Simulation summary

Hf1 S4 Sn1 in #164
functional: TASK
theoretical smallest direct gap: 2.571 eV

Al3 As1 P2 in #119
functional: LDA
theoretical smallest direct gap: 1.764 eV

AlIn3P4 in P-43m, -2% uniaxial strain along [111]
functional: HSE
theoretical smallest direct gap: 2.010 eV
experimental value: AlIn3P4 (alloy, P63mc): band gap = 2.05 eV (nanostructure, 300 K, cathodoluminescence)

Be4 Hg1 S5 in #119, uniaxial strain ε = -3% along [110]
functional: r²SCAN
theoretical smallest direct gap: 2.358 eV